CaNiGe2O6 [C2/c] by r2SCAN+U → V/N 11.8 Å^3/atom
BaN2Ta [P4/nmm] by r²SCAN (remark: the magnetic order is undecided) → net magnetization 0.10 μB per atom
HoVO4 [I41/a] by r²SCAN (remark: 4f levels left out) → calculated smallest valence-to-conduction band separation at the same k-point 3.09 eV [experimental value: HoVO4 (I41/amd): band gap = 3.79 eV (optical absorption)]
O8PbSrV2 [C2/c] by r2SCAN+U → formation energy -2.27 eV atom⁻¹
Ni5ZnTe2 [I4/mmm] by r²SCAN → formation energy -0.18 eV atom⁻¹
As2Ca4GaNaTe3 [P2_1/c] by r2SCAN+rVV10 → K0 43 GPa
Be4N4Zr [Cmcm] by a search for surface states (r2SCAN) → calculated extent of unoccupied surface states into the band gap 0.00 eV, calculated in-gap extent of occupied surface states above the bulk VBM 0.04 eV, calculated total in-gap energy width of surface states 0.04 eV
ordered K0.5Na0.5P [P2_12_12_1] by r²SCAN → formation energy -0.53 eV atom⁻¹
Cs2Cu2TiGeO6 [P21/m] by r2SCAN+rVV10 → D_calc 4.30 g/cm³, energy above the convex hull of competing phases 56 meV/atom, E_coh 4.92 eV atom⁻¹
As4Ba2Ca(010) slab [Fdd2] by r²SCAN → r2SCAN E_ads(NH3, molecular) -0.71 eV
BiMgPd(10-11) slab [P6_3/mmc] by r2SCAN+rVV10 → γ_surf 0.31 J/m2
tellurite (O2Te) by r²SCAN → shear modulus 17 GPa, Young's modulus of elasticity 42 GPa [experimental value: O2Te (P41212): Young's modulus = 45 GPa; O2Te (amorphous): shear modulus = 20.6 GPa (298 K, ultrasonic)]
GeLuSe3(100) slab [P2_1/c] by r2SCAN+D4 → γ_surf 0.25 J/m2
F2SZn2 [P4_2/nmc] by r2SCAN+rVV10 → V/N 14.2 Å^3/atom
CHf2S2 [P-3m1] by r2SCAN+rVV10 → D_calc 8.03 g/cm³, energy above the convex hull of competing phases 114 meV/atom, E_coh 6.87 eV atom⁻¹, electronic density of states at the Fermi level N(EF) 0.17 per eV per atom
AlCo3NiSi3 [Pm] by r²SCAN → calculated VBM–CBM gap 0.00 eV